* Ti2FeRh9 [P4/mmm]: r2SCAN K_0 250 GPa
* Rh2SiAs [#26]: r2SCAN K_0 190 GPa
* Y6MnSn2 [P-62m]: r2SCAN K_0 57 GPa
* Rh6YGe3Si [#187]: r2SCAN K_0 204 GPa
* Al4Au3RhY2 [#115]: r2SCAN K_0 115 GPa
* SnRhNiMg [#216]: r2SCAN K_0 146 GPa
* TiCr2MnSe6 [#146]: r2SCAN K_0 76 GPa
* C7H6AgN5 [P21/c]: r2SCAN+rVV10 K_0 24 GPa
* YbNi4P2 [P42/mnm]: r2SCAN K_0 175 GPa
* GaZnAu2La [#119]: r2SCAN K_0 98 GPa
* CsC2N7O6 [P-1]: r2SCAN K_0 9 GPa
* Sn3PtIrRhLa3 [#174]: r2SCAN K_0 104 GPa
* BiGa2Mg [#123]: r2SCAN K_0 46 GPa
* Rh3LaSi2 [#191]: r2SCAN K_0 179 GPa
* MoW4V2 [#1]: r2SCAN K_0 278 GPa
* Zr3Sr4O10 [#61]: r2SCAN K_0 144 GPa
* AlY4Te3 [#65]: r2SCAN+rVV10 K_0 60 GPa
* NiEuGe3 [#107]: r2SCAN K_0 90 GPa [experiment: bulk modulus = 79 GPa (high-pressure XRD)]
* KHf2As3O12 [#167]: r2SCAN K_0 106 GPa
* Fe4NbHf5 [#123]: r2SCAN K_0 142 GPa
* AgCuHgSiS4 [I-4]: r2SCAN K_0 72 GPa
* Mn3Cu2O8 [#12]: r2SCAN+U K_0 159 GPa
* CaTiSbP3O12 [#161]: r2SCAN K_0 84 GPa
* ZnTi2N [#63]: r2SCAN K_0 165 GPa
* C12H10Cl2HgN4O2 [#13]: r2SCAN+rVV10 K_0 18 GPa
* 2H-niobium ditelluride: r2SCAN+rVV10 K_0 33 GPa
* C8H9BrF3NO [#1]: r2SCAN+rVV10 K_0 13 GPa
* V3ZnO7 [#2]: r2SCAN+U K_0 88 GPa
* VCo2B4 [Immm]: r2SCAN K_0 311 GPa
* Mg4Ca2Sr3 [#164]: r2SCAN K_0 20 GPa
* Na2Co(SO4)2·4H2O [#14]: r2SCAN+U K_0 39 GPa
* TiTa2Si2 [P4/mbm]: r2SCAN K_0 206 GPa